Computed values

| formula | symmetry | case | theory | result | experiment |
|---|---|---|---|---|---|
| ordered Hf<sub>0.25</sub>Zr<sub>0.25</sub>Ti<sub>0.5</sub>SSe | C2/m, #12 | 1 GPa | SCAN+rVV10 | cell volume per atom 22 Å³/atom | - |
| Sb2Ga3As5 | Imm2 | - | PET-OMat-S+D3(BJ) (machine-learned potential) | wavenumber of the lowest-lying optical phonon at the Brillouin zone centre (negative if imaginary) 29.13 1/cm | - |
| SnPt<sub>3</sub>Te<sub>8</sub> | P-3m1, #164 | biaxially strained by -1% in the (0001) plane | r2SCAN+D3(BJ) | lattice parameter a 4.028 Å; lattice parameter c 22.15 Å; density 9.203 g/cc; mean nearest-neighbour (NN) spacing 2.760 Å; minimum first-shell distance around Te 2.685 Å; longest Te bond length in the first coordination shell 3.480 Å | - |
| Pb | Im-3m | - | MACE-MPA-0 (machine-learned potential) | cell volume per atom 31 Å³/atom | Pb (Fm-3m): volume 30.33 Å³/atom (diffraction) |
| WAlO4 | C2/m | - | LC-ωPBE | theoretical band-gap energy 7.8 eV | - |
| Y<sub>3</sub>PdNiCuSi<sub>3</sub> | P-6, #174 | biaxially strained by -2.4% in the (0001) plane | GGA-PBEsol | cell volume per atom 17 Å³/atom | - |
| Ba<sub>2</sub>TiTaO<sub>6</sub> | Fm-3m, #225 | - | GGA-PBEsol | Debye characteristic temperature from elastic data 527.4 K | - |
| Al<sub>2</sub>B<sub>6</sub>N<sub>5</sub>P<sub>3</sub> | P3m1, #156 | - | HSE | theoretical smallest direct gap 1.897 eV | - |